Simulation summary

When C₉H₉ClO₃ (#4) is calculated with RS-DDH, the calculated band gap is 6.05 eV. We ran HSE on FeIn₄ (#229) and found that its calculated band gap is 0.00 eV. When VMoS₂Se₂ (#12) is calculated with PBEsol+DMFT, the calculated band gap is 0.00 eV. When Nb₂Co₃Al (#123) is calculated with TPSS, the calculated band gap is 0.00 eV. We ran OFR2 on Ba₂CoPtN (#123) (at 6 GPa) and found that its calculated band gap is 0.00 eV. We ran GW (G0W0@r2SCAN) on SO₂ (#41) (at 0.5 GPa) and found that its calculated band gap is 6.70 eV. When TaCoNiGa (F-43m) is calculated with HSE12s, the calculated band gap is 0.00 eV. We ran evGW@r2SCAN on Cd₃S₂Se (#186) (at 2 GPa) and found that its calculated band gap is 2.09 eV. We ran rVV10 on NbTe₃ (#63) and found that its calculated band gap is 0.00 eV. We ran B3LYP on CSe₂ (#136) (at 4.5 GPa) and found that its calculated band gap is 2.34 eV. We ran AM05 on FeW₃ (#225) and found that its calculated band gap is 0.00 eV. We ran HSE12s on Ba₄AgAu₂Bi (#160) (R3m order with 25% unlike pairs) and found that its calculated band gap is 0.00 eV. When ZnZrF₆ (#163) is calculated with OFR2, the calculated band gap is 5.88 eV. We ran GGA-PBEsol on La₂RhIn₈ (#123) (+1.5% shear strain between [001] and [110]) and found that its calculated band gap is 0.00 eV. When CBrN (#129) is calculated with DSH, the calculated band gap is 8.90 eV. When Sr₂HfSnO₆ (#123) is calculated with r²SCAN, the calculated band gap is 3.46 eV. We ran DD-r2SCANH on 4H-SnS₂ (-1% uniaxial strain along [11-20]) and found that its calculated band gap is 2.48 eV. As measured, unstrained SnS2 (4-layer polytype, P63mc) has a band gap of 2.22 eV (optical absorption). When rhombohedral S (at 4 GPa) is calculated with DSH, the calculated band gap is 3.14 eV. When S (orthorhombic, Fddd) at ambient pressure is measured, the band gap is 2.6 eV. When C₄F₆ (#166) (+2% biaxial strain in the (0001) plane) is calculated with HISS, the calculated band gap is 8.54 eV. We ran GGA-PBEsol on Ni₄Al (#87) and found that its calculated band gap is 0.00 eV. We ran HSE on NaSnCl₃ (#6) (on the lattice of CuSnCl3) and found that its calculated band gap is 3.93 eV. We ran r²SCAN on In₈P₃Sb₅ (#8) (Cm order with 54% unlike pairs) (remark: doubtful: the gap is so narrow that the bands may be crossed or inverted) and found that its calculated band gap is 0.02 eV. When BeMg₃S₂Se₂ (#160) (-1.5% biaxial strain in the (10-10) plane) is calculated with GGA-PBEsol, the calculated band gap is 2.40 eV. We ran sX-LDA on SeBr₃ (#8) and found that its calculated band gap is 1.97 eV. We ran GGA-PBEsol on InAl3As2P2 (P3m1) (-1.5% uniaxial strain along [11-20], other dimensions held) and found that its calculated band gap is 1.32 eV. We ran r²SCAN on CdZn₅Se₂Te₄ (#156) (on the lattice of MgZn5Se2Te4) and found that its calculated band gap is 0.79 eV. We ran optB86b-vdW on Co₃CuAl₂ (#156) (at 6 GPa) and found that its calculated band gap is 0.00 eV. We ran PBEsol+DMFT on KNi₂S₂ (#139) and found that its calculated band gap is 0.00 eV. In the lab, KNi2S2 (I4/mmm) shows a band gap of 0 eV (a metal, no gap). When YFeI (P-3m1) (on the lattice of YGaI) is calculated with HSE06+D3(BJ), the calculated band gap is 0.00 eV. When La3Pt2CuIn3 (P-62m) (+3% shear strain between [0001] and [1-100]) is calculated with HSE, the calculated band gap is 0.00 eV. When Ti₂Co₃NiSiGe₃ (#1) (+2% uniaxial strain along [100]) is calculated with DFT-LDA, the calculated band gap is 0.00 eV. When Ag5Al7 (Amm2) is calculated with SG4, the calculated band gap is 0.00 eV.